DFT results

Within r²SCAN, triclinic Na4P4O12·4H2O is found to have a gap slope with pressure of 124 meV/GPa, a computed gap slope with log volume of -3.55 eV, a computed least direct gap slope with log volume of -3.88 eV and a hydrostatic bulk modulus of 28.6 GPa.
Within r²SCAN, InRuO4 (space group P2/c, #13) is found to have a gap slope with pressure of 2.4 meV/GPa, a computed gap slope with log volume of -0.45 eV, a computed least direct gap slope with log volume of -0.70 eV, a log moment slope with log volume of 0.21 and a hydrostatic bulk modulus of 187 GPa.
PdO2 (space group Cmce) was studied in r²SCAN+rVV10, where its gap slope with pressure equals -19.3 meV/GPa, its computed gap slope with log volume equals 0.93 eV, its computed least direct gap slope with log volume equals 2.14 eV and its hydrostatic bulk modulus equals 48.2 GPa.
Within r²SCAN, Li2PtF6 (space group P42/mnm, #136) is found to have a gap slope with pressure of 14.9 meV/GPa, a computed gap slope with log volume of -0.85 eV, a computed least direct gap slope with log volume of -1.14 eV and a hydrostatic bulk modulus of 57.0 GPa.
Ba3MgGe2O8 (space group P-3, #147) was studied in r²SCAN, where its gap slope with pressure equals 57.6 meV/GPa, its computed gap slope with log volume equals -5.27 eV, its computed least direct gap slope with log volume equals -5.14 eV and its hydrostatic bulk modulus equals 91.5 GPa.
CuPd3F9 (space group Cc, #9) was studied in r²SCAN, where its gap slope with pressure equals -23.5 meV/GPa, its computed gap slope with log volume equals 0.67 eV, its computed least direct gap slope with log volume equals 0.80 eV, its log moment slope with log volume equals -0.26 and its hydrostatic bulk modulus equals 28.6 GPa.
As measured, AgReO4 (I41/a) has a bulk modulus of 31 GPa. Within r²SCAN, scheelite-type AgReO4 is found to have a gap slope with pressure of -104 meV/GPa, a computed gap slope with log volume of 5.00 eV, a computed least direct gap slope with log volume of 4.17 eV and a hydrostatic bulk modulus of 48.1 GPa.
Within r²SCAN, CaLa2S4 (space group I-42d, #122) is found to have a gap slope with pressure of -42.0 meV/GPa, a computed gap slope with log volume of 2.81 eV, a computed least direct gap slope with log volume of 1.77 eV and a hydrostatic bulk modulus of 67.0 GPa.
AsSe2 (space group C2/m, #12) was studied in r²SCAN+rVV10, where its gap slope with pressure equals -59.2 meV/GPa, its computed gap slope with log volume equals 1.29 eV and its hydrostatic bulk modulus equals 21.7 GPa.
BiGaO3 (space group Pmc21, #26) was studied in r²SCAN, where its gap slope with pressure equals 6.8 meV/GPa, its computed gap slope with log volume equals -0.65 eV, its computed least direct gap slope with log volume equals -2.25 eV and its hydrostatic bulk modulus equals 95.2 GPa.
Within r²SCAN+rVV10, Ba2YAlTe5 (space group Cmc21, #36) is found to have a gap slope with pressure of -114 meV/GPa, a computed gap slope with log volume of 3.63 eV, a computed least direct gap slope with log volume of 1.76 eV and a hydrostatic bulk modulus of 31.8 GPa.
Co2MnSe4 (space group Fd-3m, #227) was studied in r²SCAN, where its gap slope with pressure equals 3.7 meV/GPa, its computed gap slope with log volume equals -0.32 eV, its computed least direct gap slope with log volume equals 0.20 eV, its log moment slope with log volume equals 0.30 and its hydrostatic bulk modulus equals 86.5 GPa.
Within r²SCAN, PdF2 (space group Pa-3, #205) is found to have a gap slope with pressure of -6.4 meV/GPa, a computed gap slope with log volume of 0.74 eV, a computed least direct gap slope with log volume of 0.42 eV, a log moment slope with log volume of 0.18 and a hydrostatic bulk modulus of 116 GPa.
Within r²SCAN+U, AlVMoO6 (space group P42nm) is found to have a gap slope with pressure of -3.4 meV/GPa, a computed gap slope with log volume of 0.85 eV, a computed least direct gap slope with log volume of 0.88 eV, a log moment slope with log volume of 0.59 and a hydrostatic bulk modulus of 251 GPa.
SrLa2RhO6 (space group P21/c, #14) was studied in r²SCAN, where its gap slope with pressure equals -12.7 meV/GPa, its computed gap slope with log volume equals 1.72 eV, its computed least direct gap slope with log volume equals 1.05 eV, its log moment slope with log volume equals 0.13 and its hydrostatic bulk modulus equals 136 GPa.
Within r²SCAN, Ca4ZnO5 (space group I4, #79) is found to have a gap slope with pressure of 44.7 meV/GPa, a computed gap slope with log volume of -5.17 eV, a computed least direct gap slope with log volume of -6.83 eV and a hydrostatic bulk modulus of 116 GPa.
Within r²SCAN+rVV10, Rb3N2F9 (space group P321) is found to have a gap slope with pressure of -99.8 meV/GPa, a computed gap slope with log volume of 0.81 eV, a computed least direct gap slope with log volume of 1.19 eV and a hydrostatic bulk modulus of 8.1 GPa.
In experiments on KReO4 (I41/a), the bulk modulus is 18 GPa. scheelite-type KReO4 was studied in r²SCAN, where its gap slope with pressure equals -40.9 meV/GPa, its computed gap slope with log volume equals 1.05 eV, its computed least direct gap slope with log volume equals 1.05 eV and its hydrostatic bulk modulus equals 25.6 GPa.
Within r²SCAN+rVV10, K3BiTe3 (space group P213) is found to have a gap slope with pressure of -37.0 meV/GPa, a computed gap slope with log volume of 0.50 eV, a computed least direct gap slope with log volume of 0.35 eV and a hydrostatic bulk modulus of 13.4 GPa.
Within r²SCAN, BaLaF5 (space group P4/mmm) is found to have a gap slope with pressure of 36.9 meV/GPa, a computed gap slope with log volume of -3.07 eV, a computed least direct gap slope with log volume of -3.31 eV and a hydrostatic bulk modulus of 83.3 GPa.
Measurements on LiOH (P4/nmm) find a bulk modulus of 11.4 GPa (neutron powder diffraction). LiOH (space group P4/nmm) was studied in r²SCAN+rVV10, where its gap slope with pressure equals 158 meV/GPa, its computed gap slope with log volume equals -3.41 eV, its computed least direct gap slope with log volume equals -3.41 eV and its hydrostatic bulk modulus equals 21.6 GPa.
Within r²SCAN, ScVIr2Sb2 (space group Pmn21, #31) is found to have a gap slope with pressure of -1.2 meV/GPa, a computed gap slope with log volume of 0.19 eV, a computed least direct gap slope with log volume of 0.04 eV and a hydrostatic bulk modulus of 157 GPa.
Ca2TiSnSi2O10 (space group P-1, #2) was studied in r²SCAN, where its gap slope with pressure equals 24.1 meV/GPa, its computed gap slope with log volume equals -2.89 eV, its computed least direct gap slope with log volume equals -2.99 eV and its hydrostatic bulk modulus equals 120 GPa.
Within r²SCAN+U, Ba4SrMn2O9 (space group P321, #150) is found to have a gap slope with pressure of 18.8 meV/GPa, a computed gap slope with log volume of -1.75 eV, a computed least direct gap slope with log volume of -1.75 eV, a log moment slope with log volume of 0.29 and a hydrostatic bulk modulus of 92.9 GPa.